{"formula": "hexagonal TaCu3", "sg": "P-6m2, No. 187", "xc": "EAM (force field)", "volume per atom [Å^3/atom]": 13.5}
{"formula": "LaPdAl", "sg": "C2/m", "xc": "r2SCAN", "volume per atom [Å^3/atom]": 23.3}
{"formula": "orthorhombic LiAg2Cl3", "sg": "Cmmm, No. 65", "xc": "HSE06", "remark": "doubtful: it includes the strain energy of another functional's geometry", "energy per atom referenced to the I4/mmm atomic arrangement [meV/atom]": 0.320}
{"formula": "α-MoO3", "sg": "Pnma, No. 62", "xc": "DSH", "calculated smallest direct gap [eV]": 4.919, "expt.": "MoO3 (orthorhombic alpha-MoO3, Pnma): smallest direct gap = 3.2 eV (nanostructure, diffuse reflectance spectroscopy)"}
{"formula": "LiAlSiGeO6", "sg": "P2", "case": "+1% biaxial strain in the (010) plane", "xc": "evGW0@r2SCAN", "calculated smallest direct gap [eV]": 8.111}
{"formula": "trigonal Li3LaAs2", "sg": "P-3m1, No. 164", "xc": "PET-MAD-S 1.6 (machine-learned potential)", "volume per atom [Å^3/atom]": 19.2}
{"formula": "monoclinic Zr4TiS5", "sg": "C2/m, No. 12", "xc": "PBEsol", "formation enthalpy [eV per atom]": -1.52}
{"formula": "monoclinic PdPt3Si4", "sg": "Pm, No. 6", "xc": "rMS-RPBEl", "DOS within ~0.4 eV of EF [states/eV per atom]": 0.251}
{"formula": "MnPtNi2", "sg": "P4/mmm", "xc": "HSE03", "DOS within ~0.2 eV of EF [states/eV per atom]": 0.296, "DOS spin polarization near EF [%]": -40.22, "max. atomic spin moment ms [μ_B]": 4.032}
{"formula": "cubic MgTe", "sg": "Fm-3m, No. 225", "case": "ε_[001] = +0.5%, uniaxial", "xc": "mBEEF", "volume per atom [Å^3/atom]": 26.0, "expt.": "unstrained MgTe (P63mc): volume = 33.00 Å³/atom (diffraction)"}
{"formula": "trigonal Mg5HgS4Se2", "sg": "P3m1, No. 156", "case": "-4.5% (11-20) biaxial strain", "xc": "PBEsol", "calculated Eg [eV]": 1.05}
{"formula": "trigonal BeZn2Se2Te", "sg": "P3m1, No. 156", "xc": "r2SCAN", "volume per atom [Å^3/atom]": 22.7}